{"formula": "La2Au7Sb3", "sg": "P321", "xc": "PBE", "theoretical bandgap [eV]": 0.00}
{"formula": "Ba2CaUO6", "sg": "Fm-3m", "xc": "DD-r2SCANH with spin-orbit coupling", "theoretical bandgap [eV]": 4.81}
{"formula": "Pb(BF4)F", "sg": "P4/nmm", "xc": "r2SCAN", "theoretical bandgap [eV]": 4.88}
{"formula": "Ni9O10", "sg": "P-1", "xc": "r2SCAN+U", "theoretical bandgap [eV]": 0.38}
{"formula": "TiWP2", "sg": "P-6m2", "xc": "PBE", "theoretical bandgap [eV]": 0.00}
{"formula": "KLi2As", "sg": "R-3m", "xc": "r2SCANh", "theoretical bandgap [eV]": 1.30}
{"formula": "Sr2TiO4", "sg": "Pnma", "measured": "Sr2TiO4 (I4/mmm): band gap 3.5 eV (powder, UV-Vis against BaSO4)", "xc": "r2SCANh", "theoretical bandgap [eV]": 5.10}
{"formula": "YInF6", "sg": "P-1", "xc": "HSE06", "theoretical bandgap [eV]": 6.95}
{"formula": "Ba2SiSe4", "sg": "P21/m", "xc": "HSEsol", "theoretical bandgap [eV]": 3.16}
{"formula": "CuPaO4", "sg": "P4/nmm", "xc": "HSE06", "theoretical bandgap [eV]": 2.44}
{"formula": "Na3AgCu2O6", "sg": "Pmmm", "xc": "HSE06", "theoretical bandgap [eV]": 1.93}
{"formula": "TlCdIBr2", "sg": "I4/mcm", "xc": "r2SCAN+rVV10", "theoretical bandgap [eV]": 1.85}
{"formula": "PaPt2Sn2", "sg": "P21/m", "case": "NM calculation", "xc": "r2SCAN", "theoretical bandgap [eV]": 0.00}
{"formula": "ordered SnAs0.5P0.5", "sg": "P4/mmm", "case": "NM calculation", "xc": "r2SCAN", "theoretical bandgap [eV]": 0.00}
{"formula": "CsK2Pd2H3", "sg": "I4/mmm", "xc": "r2SCAN", "theoretical bandgap [eV]": 1.29}
{"formula": "PtP2H2", "sg": "Fd-3m", "xc": "HSE06", "theoretical bandgap [eV]": 1.99}
{"formula": "cuprous aluminum tetrabromide", "sg": "P-42c", "measured": "optical gap 4.39 eV (powder, diffuse reflectance onset)", "xc": "r2SCAN+rVV10", "theoretical bandgap [eV]": 2.71}
{"formula": "AgHgTeI", "sg": "Pmma", "xc": "HSE06", "theoretical bandgap [eV]": 2.10}
{"formula": "NaPbF3", "sg": "Cmcm", "xc": "an optimally tuned hybrid with spin-orbit coupling", "theoretical bandgap [eV]": 6.57}
{"formula": "AgTaSe3", "sg": "Cmcm", "xc": "HSE06", "theoretical bandgap [eV]": 0.00}
{"formula": "Li2SrAs2", "sg": "P21/m", "xc": "HSEsol", "theoretical bandgap [eV]": 0.00}
{"formula": "Li2FeScO4", "sg": "Imma", "xc": "r2SCAN+U", "theoretical bandgap [eV]": 2.13}
{"formula": "Hf2Mn3Si", "sg": "P63/mmc", "xc": "r2SCAN", "theoretical bandgap [eV]": 0.00}
{"formula": "zirconium(III) chloride", "sg": "Immm", "xc": "r2SCAN+rVV10", "theoretical bandgap [eV]": 0.00}
{"formula": "SrCdSbH", "sg": "P63mc", "xc": "HSE06", "theoretical bandgap [eV]": 1.56}
{"formula": "RaRhO3", "sg": "P63/mmc", "xc": "r2SCAN", "theoretical bandgap [eV]": 0.00}
{"formula": "BaCa2P2", "sg": "P-3m1", "xc": "HSE06", "theoretical bandgap [eV]": 2.16}
{"formula": "silyl rubidium", "sg": "P21/m", "xc": "HSE06", "theoretical bandgap [eV]": 2.82}
{"formula": "Na2RhTiO6", "sg": "R3", "xc": "r2SCAN", "theoretical bandgap [eV]": 0.93}
{"formula": "ordered Ba0.25Ca0.75Se", "sg": "Pm-3m", "xc": "HSE06", "theoretical bandgap [eV]": 2.86}
{"formula": "LiBeB", "sg": "P21/m", "xc": "r2SCAN", "theoretical bandgap [eV]": 0.00}
{"formula": "Y2BrCl2", "sg": "C2/m", "xc": "HSE06", "theoretical bandgap [eV]": 1.21}